DFT results

In experiments on Cs2NaFeCl6 (Fm-3m), the volume is 27.64 Å³/atom (300 K, diffraction). According to optB88-vdW, double perovskite Cs2NaFeCl6 (space group Fm-3m) has a V/N of 27 Å³ per atom.
When Ni2SiO4 (Fd-3m) is measured, the volume is 9.30 Å³/atom (296 K, diffraction). According to r²SCAN+D4, Ni2SiO4 (space group Fd-3m) has a V/N of 9 Å³ per atom.
When RbTbSe2 (R-3m) is measured, the volume is 30.37 Å³/atom (153 K, diffraction). At the vdW-DF2 level, RbTbSe2 (space group R-3m) shows a V/N of 33 Å³ per atom.
As measured, MnMoO4 (C2/m) has a volume of 14.23 Å³/atom (diffraction). According to revPBE+D3, wolframite-type MnMoO4 (space group P2/c) (remark: D3 may have made this false) has a V/N of 11 Å³ per atom.
Experimentally, KCu4AsS4 (P21) has a volume of 19.65 Å³/atom (293 K, diffraction). At the r²SCAN+D4 level, KCu4AsS4 (space group P21) shows a V/N of 19 Å³ per atom.
According to optB86b-vdW, chalcopyrite AgFeSe2 has a V/N of 23 Å³ per atom.
As measured, CsSnI3 (Pnma) has a volume of 43.59 Å³/atom (300 K, diffraction). At the LAK level, CsSnI3 (space group Pnma) (remark: it relaxed far from the starting structure) shows a V/N of 49 Å³ per atom.
At the PET-OMATPES (a learned potential that was trained on r²SCAN), at its own relaxed structure and not DFT's level, anglesite (PbSO4) (space group Pnma) shows a V/N of 13 Å³ per atom.
Experiment gives Re (P63/mmc) a volume of 14.71 Å³/atom (diffraction). According to revTPSS, hexagonal close-packed Re has a V/N of 14 Å³ per atom.
Experiment gives NaB3O5 (P21/c) a volume of 11.12 Å³/atom (diffraction). According to B3LYP, NaB3O5 (space group P21/c) has a V/N of 11 Å³ per atom.
In experiments on Mg3(PO4)2 (P21/c), the volume is 10.99 Å³/atom (diffraction). According to PBE+D3, farringtonite (Mg3(PO4)2) has a V/N of 12 Å³ per atom.
Experiment gives Ba2B6O9(OH)4 (P21) a volume of 9.86 Å³/atom (296 K, diffraction). At the r²SCAN+rVV10 level, Ba2B6O9(OH)4 (space group P21) shows a V/N of 10 Å³ per atom.
As measured, CsSbSe2 (P21/c) has a volume of 35.65 Å³/atom (diffraction). According to SCAN, CsSbSe2 (space group P21/c) has a V/N of 36 Å³ per atom.
Measurements on RbPSe6 (Pca21) find a volume of 28.92 Å³/atom (293 K, diffraction). At the PBE0 level, RbPSe6 (space group Pca21) shows a V/N of 32 Å³ per atom.
In the lab, KMnF3 (Pm-3m) shows a volume of 14.66 Å³/atom (190 K, diffraction). According to BEEF-vdW, cubic KMnF3 has a V/N of 16 Å³ per atom.
In the lab, Nd4InSbS9 (P43212) shows a volume of 23.53 Å³/atom (293 K, diffraction). At the DFT (LDA) level, Nd4InSbS9 (space group P43212) shows a V/N of 23 Å³ per atom.
Experiment gives InBr (Cmcm) a volume of 32.67 Å³/atom (diffraction). According to optB86b-vdW, InBr (space group Cmcm) has a V/N of 32 Å³ per atom.
According to r²SCAN+rVV10, Cr2GeC MAX phase has a V/N of 12 Å³ per atom.
Experimentally, EuSe (Fm-3m) has a volume of 29.66 Å³/atom (diffraction). According to DFT (PBE), rock-salt EuSe (space group Fm-3m) has a V/N of 28 Å³ per atom.
In the lab, Tl4Ta2S11 (P-1) shows a volume of 25.74 Å³/atom (diffraction). At the DFT (r2SCAN) level, Tl4Ta2S11 (space group P-1) shows a V/N of 27 Å³ per atom.
As measured, PrB6 (Pm-3m) has a volume of 10.00 Å³/atom (diffraction). At the AM05 level, PrB6 (space group Pm-3m) shows a V/N of 10 Å³ per atom.
Measurements on W (Im-3m) find a volume of 15.85 Å³/atom (298 K, diffraction). According to SCAN, bcc W has a V/N of 16 Å³ per atom.
Experimentally, KZnF3 (Pm-3m) has a volume of 13.29 Å³/atom (diffraction). At the AM05 level, cubic perovskite KZnF3 shows a V/N of 14 Å³ per atom.
As measured, K3Nb2AsSe11 (Cc) has a volume of 27.76 Å³/atom (diffraction). According to revPBE+D3, K3Nb2AsSe11 (space group Cc) has a V/N of 26 Å³ per atom.